Simulation summary

- RbMoTeF5 in P-1, transition: Néel: r²SCAN+U fit to orders Néel temperature in the mean-field approximation from a fit to the energies of magnetic configurations 271 K, Curie-Weiss temperature from energy mapping -259 K, magnon band width W_mag (fit to spin configurations) 31 meV, magnon velocity from energy mapping 17.7 km/s
- MnCl2 in Pnnm, orthorhombic, transition: Néel: r²SCAN+U+rVV10 fit to orders Néel temperature in the mean-field approximation from a fit to the energies of magnetic configurations 137 K, Curie-Weiss temperature from energy mapping -127 K, magnon band width W_mag (fit to spin configurations) 16 meV, magnon velocity from energy mapping 6.0 km/s [lab value: MnCl2 (R-3m): Curie-Weiss temperature = -3.3 K (by magnetisation measurements)]
- KFeF5 in P4/mmm, tetragonal, transition: Néel: r²SCAN+U fit to orders, mean field Néel temperature in the mean-field approximation from a fit to the energies of magnetic configurations 385 K
- CoI2 in Pna2_1, orthorhombic, transition: Néel: r²SCAN+U+rVV10 fit to orders Néel temperature in the mean-field approximation from a fit to the energies of magnetic configurations 126 K, Curie-Weiss temperature from energy mapping -129 K, magnon band width W_mag (fit to spin configurations) 22 meV, magnon velocity from energy mapping 8.9 km/s [lab value: CoI2 (P-3m1): Curie-Weiss temperature = 0 K]
- Cs3Ni2I7 in I4/mmm, transition: Néel: r²SCAN+rVV10 fit to orders, mean field Néel temperature in the mean-field approximation from a fit to the energies of magnetic configurations 760 K
- Rb2MnCl4 in I4/mmm, tetragonal: r²SCAN+U+rVV10 fit to orders, mean field Néel temperature in the mean-field approximation from a fit to the energies of magnetic configurations 123 K
- TlCuMnS2 in Cc, monoclinic, transition: Néel: r²SCAN fit to orders Néel temperature in the mean-field approximation from a fit to the energies of magnetic configurations 626 K, Curie-Weiss temperature from energy mapping -745 K, magnon band width W_mag (fit to spin configurations) 65 meV, magnon velocity from energy mapping 29.3 km/s
- LiFeO2 in Pnnm, orthorhombic, transition: Néel: r²SCAN+U fit to orders, mean field Néel temperature in the mean-field approximation from a fit to the energies of magnetic configurations 809 K
- MnTcO3 in R3c, rhombohedral, transition: Néel: r²SCAN+U+rVV10 fit to orders Néel temperature in the mean-field approximation from a fit to the energies of magnetic configurations 685 K